Formula & Space group & experiment & Method & Result \\
\hline
KBaFe2O4 & I-4 & - & r²SCAN & cell volume per atom 15 Å^3/atom \\
Mo3Se4S2 & Cmcm & - & r²SCAN & calculated energy band gap 1.1 eV \\
CsLi3(N3)4 & C2 & - & r2SCAN, of the electrons alone, at long wavelengths & refr. index 1.582; birefringence δ 0.434 \\
CaGaN & P4/nmm & volume = 16.05 Å³/atom (diffraction) & r²SCAN & cell volume per atom 16 Å^3/atom \\
BeF2 & I213 & - & HSE & calculated min. direct gap 10.59 eV \\
HfZrBr$_4$ & P$\bar{6}$m2 & - & HSE & calculated energy band gap 0.9 eV \\
EuAlH$_5$ & Immm & - & r²SCAN & magnetic moment per atom 1.0 μB/atom \\
RbTi2OTe2 & P4/mmm & - & r2SCAN+rVV10 & compression modulus 48 GPa \\
LaMg$_3$Sb$_3$ & R$\bar{3}$ & - & r2SCAN+rVV10 & cell volume per atom 31 Å^3/atom \\
CsCu(OH)$_3$ & Cmcm & - & r²SCAN & calculated energy band gap 1.6 eV \\
Cr$_5$O$_8$ & P$\bar{1}$ & - & r2SCAN+U & calculated energy band gap 0.0 eV \\
SiClF3 & Cmc21 & - & r2SCAN+D4 & cell volume per atom 20 Å^3/atom \\
Re$_3$N$_3$F$_{14}$ & P1 & - & r²SCAN & ρ 4.98 g/cm³; cohesive energy E$_c$ 4.38 eV atom⁻¹ \\
Ac3BN4 & R-3c & - & r2SCANh & calculated energy band gap 1.9 eV \\
zinc-blende indium(III) nitride & - & band gap = 0.61 eV (zincblende, direct) & HSE & calculated min. direct gap 0.50 eV \\
high-pressure δ-vanadium(V) oxide & - & V2O5 (Pmmn): cohesive energy = 5.56 eV per atom; V2O5 (rhombic, Pmmn): density = 3.357 g/cm³ (291 K) & r²SCAN & ρ 4.23 g/cm³; cohesive energy E$_c$ 5.79 eV atom⁻¹ \\